wurtzite SiGe (P63mc) by GFN1-xTB (tight binding) => lowest optical-branch frequency at the BZ center (negative for an imaginary mode) 62.54 cm⁻¹
Al3InP4 (P-43m), +0.5% biaxial strain in the (001) plane by PBE+D3 => lowest optical-branch frequency at the BZ center (negative for an imaginary mode) 97.50 cm⁻¹
Li6O2ClI (P4/mmm) by MACE-MPA-0 (machine-learned potential) => lowest optical-branch frequency at the BZ center (negative for an imaginary mode) 55.74 cm⁻¹
YIn2N3 (P-3m1), constrained to the YSc2N3 lattice by DFT (PBE) => lowest optical-branch frequency at the BZ center (negative for an imaginary mode) 108.2 cm⁻¹
P2Pd (I4/mmm) by vdW-DF-C09 => lowest optical-branch frequency at the BZ center (negative for an imaginary mode) -229.9 cm⁻¹
TaNbP2 (Imm2) by DFT (PBE) => lowest optical-branch frequency at the BZ center (negative for an imaginary mode) 158.4 cm⁻¹
1T-PtSe2 (P-3m1), +3% biaxial strain in the (0001) plane by r2SCAN+D3(BJ) => lowest optical-branch frequency at the BZ center (negative for an imaginary mode) 166.6 cm⁻¹
In3ScN4 (P3m1) by DFT (PBEsol) => lowest optical-branch frequency at the BZ center (negative for an imaginary mode) 65.14 cm⁻¹
SrTi2SnO6 (P4/mmm) by MACE-MPA-0+D3(BJ) (machine-learned potential) => lowest optical-branch frequency at the BZ center (negative for an imaginary mode) -163.1 cm⁻¹
TiRu2Al (P4/mmm), [001] axis strained uniaxially by +1% by DFT (PBE) => lowest optical-branch frequency at the BZ center (negative for an imaginary mode) 148.4 cm⁻¹
Ge2Ga2Te5 (Cm) by PET-OMat-S (machine-learned potential) => lowest optical-branch frequency at the BZ center (negative for an imaginary mode) -73.59 cm⁻¹
Zr4Al2CO (P-3m1) by MACE-MPA-0 (machine-learned potential) => lowest optical-branch frequency at the BZ center (negative for an imaginary mode) 66.77 cm⁻¹
zinc-blende GaP (F-43m), -3% biaxial strain in the (001) plane by DFT (PBE) => lowest optical-branch frequency at the BZ center (negative for an imaginary mode) 357.5 cm⁻¹, ε_∞ (isotropic average) 10.44, n_avg (long-wavelength limit, mean over directions) 3.231; vs measured: unstrained GaP (F-43m): electronic permittivity 9.11 (300 K), refractive index 3.02
β-indium(II) selenide (P63/mmc) by PBE+D3(BJ) => lowest optical-branch frequency at the BZ center (negative for an imaginary mode) 17.28 cm⁻¹
SrCaRu2O6 (I-42m) by SevenNet-l3i5 (machine-learned potential) => lowest optical-branch frequency at the BZ center (negative for an imaginary mode) -121.5 cm⁻¹
Ti4PdPt3Ge4 (P-43m) by PET-MAD-S 1.6 (machine-learned potential) => lowest optical-branch frequency at the BZ center (negative for an imaginary mode) 102.8 cm⁻¹
LuTiAl2O6 (P4/mmm) by MACE-MPA-0 (machine-learned potential) => lowest optical-branch frequency at the BZ center (negative for an imaginary mode) -282.7 cm⁻¹
Ba2ScTaO6 (P4/mmm), +1.5% equibiaxial strain in (110), other strain components zero by DFT (PBE) => lowest optical-branch frequency at the BZ center (negative for an imaginary mode) -160.7 cm⁻¹
AuPd2 (P-3m1) by PET-OMAD-S (machine-learned potential) => lowest optical-branch frequency at the BZ center (negative for an imaginary mode) 72.77 cm⁻¹
Cu2GaAlO4 (P-3m1), -1% uniaxial strain along [11-20] by DFT (PBEsol) => lowest optical-branch frequency at the BZ center (negative for an imaginary mode) 61.07 cm⁻¹, ε_∞ (isotropic average) 5.811, n_avg (long-wavelength limit, mean over directions) 2.411
Sc3InGa2N6 (C2) by PET-MAD-S 1.6 (machine-learned potential) => lowest optical-branch frequency at the BZ center (negative for an imaginary mode) 120.9 cm⁻¹
CaZnO2 (P3m1), -4.5% biaxial strain parallel to (11-20) by DFT (LDA) => lowest optical-branch frequency at the BZ center (negative for an imaginary mode) 108.7 cm⁻¹, ε_∞ (isotropic average) 4.288, n_avg (long-wavelength limit, mean over directions) 2.071
D019 YAl3 (P63/mmc), -1.2% biaxial strain in the (0001) plane by DFT (r2SCAN) => lowest optical-branch frequency at the BZ center (negative for an imaginary mode) 136.3 cm⁻¹
GaAlAs2 (P3m1) by PBE+D3(BJ) => lowest optical-branch frequency at the BZ center (negative for an imaginary mode) 61.39 cm⁻¹